At the r2SCAN meta-GGA level, FeB-type TiSi [Pnma] (+3.38% shear strain between [100] and [010]) shows a density of states within about 0.2 eV of the Fermi level of 0.278 states/eV per atom, an energy relative to the unstrained cell of 8.102 meV/atom and a shear stress of 5.193 GPa.
At the PET-OMat-S (machine-learned potential) level, WHf2Sb [No. 123] shows a bulk modulus of 138 GPa.
At the r2SCAN+rVV10 level, Sr2Fe2OS2Br2 [I4/mmm] shows a density of states within about 0.2 eV of the Fermi level of 0.184 states/eV per atom, a spin polarisation near the Fermi level of -29.33 % and a largest spin moment on one atom of 3.450 μB.
In the lab, In2SrP2 (P63/mmc) shows a volume of 25.86 Å³/atom (90 K, diffraction). According to PET-OMat-S (machine-learned potential), In2SrP2 [No. 166] has a volume of 27 Å³/atom.
According to PET-OMat-S (machine-learned potential), RuW2Nb2C5 [No. 156] has an elastic constant C44 of 139.7 GPa, a Poisson's ratio (Hill average) of 0.270, a longitudinal speed of sound in a polycrystal of 7.013 km/s, a transverse speed of sound in a polycrystal of 3.937 km/s and an elastic Debye temperature of 589.1 K.
At the HSE06 hybrid DFT level, MoKLiO4 [No. 82] (with the lattice vectors of LiAgMoO4) shows a theoretical smallest direct gap of 6.131 eV.
At the r2SCAN+D4 level, In2C3N6 [No. 12] (-3% [100] uniaxial strain) shows an energy relative to the unstrained cell of 2.486 meV/atom and a uniaxial stress, positive in tension of -2.311 GPa.
According to DFT (PBEsol), Ge2SSe [I-42d] has a lowest optical phonon at the zone centre (negative if imaginary) of -118.7 cm⁻¹.
According to DFT (PBEsol), InPd2Pt2 [No. 71] has a density of states within about 0.2 eV of the Fermi level of 0.836 states/eV per atom.
At the r2SCAN meta-GGA level, Zn7CdS5Se3 [No. 156] shows a density of 4.693 g/cm³, a mean distance to the nearest neighbour of 2.373 Å, a lattice constant a of 3.911 Å, a lattice constant c of 25.84 Å and a mean distance from the Cd site to its 4 nearest neighbours of 2.560 Å.
According to DFT-LDA, PdSr2H4 [No. 139] has a volume of 14 Å³/atom.
At the HSE06 hybrid DFT level, CuAu-ordered CuInS2 [P-4m2] (+3% biaxial strain in the (110) plane, other dimensions held) shows a lowest optical phonon at the zone centre (negative if imaginary) of 68.86 cm⁻¹.
At the PBE0 level, Zn2HgMgTe4 [No. 156] shows an elastic constant C33 of 82.57 GPa, an elastic constant C44 of 15.10 GPa, a Poisson's ratio (Hill average) of 0.316, a longitudinal speed of sound in a polycrystal of 3.429 km/s, a transverse speed of sound in a polycrystal of 1.780 km/s and an elastic Debye temperature of 187.5 K.
According to DFT-LDA, K4OI2 [No. 139] has a theoretical band gap of 1.2 eV.
At the MACE-MPA-0 (machine-learned potential) level, Zn3CdO4 [No. 115] shows an elastic constant C44 of 46.32 GPa, a Poisson's ratio (Hill average) of 0.371, a longitudinal speed of sound in a polycrystal of 5.239 km/s, a transverse speed of sound in a polycrystal of 2.371 km/s and an elastic Debye temperature of 334.8 K.
According to r2SCAN meta-GGA, TiTaCN [No. 25] has a phonon-limited resistivity at 300 K of 84 μΩ cm.
According to DFT (PBEsol), Sn2CdZnLa3 [No. 44] (remark: doubtful: the cell and its end members may not have kept one structure) has an energy of mixing from La3Zn2Sn2 and La3Cd2Sn2 in the Immm structure of 2.919 meV/atom.
At the HSE06 hybrid DFT level, GaNi2Pd [No. 123] (under biaxial strain of +1.6% in the (110) plane, other dimensions fixed) (remark: doubtful: it relaxed to a cell whose proportions differ from the given one's by over 8%) shows a net moment of 0.4 μB/atom.
According to r2SCAN+D3(BJ), Cd2HgS2Se [P1] has an energy of formation of -0.6 eV/atom.
At the DFT (PBEsol) level, Au2NaRbSeS [No. 38] shows a theoretical band gap of 1.5 eV.
At the r2SCAN meta-GGA level, Be2HgSSe2 [Cmc21] shows an energy of formation of -0.7 eV/atom.
According to r2SCAN meta-GGA, Tl2RbKO2 [No. 8] (-0.8% equibiaxial strain in (010)) has a lowest optical phonon at the zone centre (negative if imaginary) of 52.04 cm⁻¹, a mean electronic relative permittivity of 4.571 and a long-wavelength refractive index (mean over directions) of 2.138.
According to DFT (PBEsol), AlAg2Lu3 [No. 164] (remark: without LO-TO splitting) has a top optical phonon of 246 cm-1.
As measured, unstrained TeO3 (VF3-type rhombohedral (phase I, beta-TeO3), R-3c) has a band gap of 3.25 eV (powder). According to OFR2, TeO3 [R-3c] (+1% uniaxial strain along [0001]) has a theoretical band gap of 1.4 eV.
According to r2SCAN meta-GGA, Ge3Sn [No. 12] has an energy of formation of 0.0 eV/atom.
According to DFT (PBEsol), NiNb2 [No. 140] has a volume of 15 Å³/atom.
At the HSE06 hybrid DFT level, AgGa2S3I [Cm] shows a volume of 25 Å³/atom.
At the GW (G₀W₀@HSE06) level, HgSnS2 [No. 156] shows a theoretical smallest direct gap of 1.983 eV.
At the r2SCAN meta-GGA level, AuSbO4 [C2/c] (remark: doubtful: two programs disagree under PBEsol) shows a mean linear thermal expansion coefficient at 300 K of 5.996 10⁻⁶/K.
According to DFT (PBEsol), GaAlIn2Se6 [No. 1] has an energy of formation of -0.6 eV/atom.
According to OFR2, NiYB2 [No. 38] (at 2 GPa) has a theoretical band gap of 0.0 eV.
According to PET-MAD-S 1.6 (machine-learned potential), TiYN2 [No. 166] has a volume of 12 Å³/atom.